First-principles data

Task: estimate the DFT-PBE result for MnSe (space group Pnma).
Answer: V/N 14.5 Å3/atom
Experimentally, MnSe (P63mc) has a volume of 24.70 Å³/atom (diffraction).

Q: What does r2SCAN+rVV10 give for PbThBr6 (space group R-3)?
A: The V/N is 35.6 Å3/atom.

Task: estimate the DFT-HSE06 result for LiMgAgC4 (space group P2/c).
Answer: calculated band gap Eg 3.44 eV

Q: What does DFT-PBE give for B2 TmMg?
A: The V/N is 26.4 Å3/atom.
In the lab, it shows a volume of 26.35 Å³/atom (diffraction).